DFT results

According to GGA-PBEsol, GaAlAsSb (space group P3m1, No. 156) has a G_VRH of 34.07 GPa, a polycrystalline Young's modulus (Hill) of 86.08 GPa, a C11 of 111.8 GPa, a C12 of 40.65 GPa and a C13 of 28.21 GPa.
At the GGA-PBEsol level, InAl5As4Sb2 (space group P3m1, No. 156) shows a K0 of 60 GPa.
At the GGA-PBEsol level, Cu2CdPbTe4 (space group I-42m) shows a ΔEf of -0.12 eV atom⁻¹.
At the PBEsol+U level, PrAlO3 (space group R-3c) (remark: doubtful: the run may have ended in a false, metastable or unconverged electronic or spin state) shows an average volume per atom of 10.6 A^3/atom. Measurements on it find a volume of 10.78 Å³/atom (diffraction).
At the rVV10 level, Cu2VTeS3 (space group Cm, No. 8) (+1.5% biaxial strain in (001), no Poisson relaxation) shows a DOS within ~0.2 eV of EF of 0.605 states/eV per atom, a strain energy Es of 2.908 meV atom⁻¹ and a mean in-plane normal stress in the tension-positive convention of 1.317 GPa.
At the GGA-PBEsol level, Ga2Al3P3N2 (space group R3m, No. 160) (remark: without LO-TO splitting) shows an ω_max(Γ) of 704 cm-1.
According to HSE06+D3(BJ), As4Te4SeS (space group P2/m) has a ΔEf of -0.06 eV atom⁻¹.
At the MS1 level, MgPbS2 (space group C2/m) shows a ΔEf of -0.95 eV atom⁻¹.
At the GGA-PBEsol level, Cd3HgS2Se2 (space group Pmm2, No. 25) shows an average volume per atom of 26.5 A^3/atom.
According to MS-PBEl, Ru4GeSi (space group P4/mmm, No. 123) has a DOS within ~0.2 eV of EF of 1.278 states/eV per atom.
At the DFT-LDA level, BaHgAsH (space group P4/nmm, No. 129) shows a ΔEf of -0.73 eV atom⁻¹.
According to SCAN+rVV10, HfTeSe (space group C2/m, No. 12) (under an applied pressure of 6 GPa) has a calculated energy band gap of 0.00 eV.
According to AM05, KTlPb2Cl6 (space group R3, No. 146) has an average volume per atom of 33.5 A^3/atom.
At the GGA-PBEsol level, CdHfF6 (space group Fm-3m) (at 16 GPa) shows a lowest ω_opt(Γ) (< 0 if imaginary) of -148.5 cm-1, a mean electronic dielectric constant ε∞ of 2.182, a direction-averaged n(0) of 1.477 and a ne − no of 0.000.
At the SevenNet-0 (machine-learned potential) level, bct Si (space group I4/mmm) (at 4 GPa) shows an average volume per atom of 20.4 A^3/atom. Experiment gives Si (Fd-3m) at ambient pressure a volume of 20.02 Å³/atom (diffraction).
According to GGA-PBEsol, MgO (space group Pm-3n) has a G_VRH of 33.53 GPa, a polycrystalline Young's modulus (Hill) of 90.38 GPa, a C11 of 190.2 GPa, a C12 of 53.34 GPa and a C44 of 19.87 GPa. Experimentally, MgO (Fm-3m) has a shear modulus of 130.8 GPa. Experimentally, MgO (NaCl type, Fm-3m) has a Young's modulus of 310 GPa (polycrystal).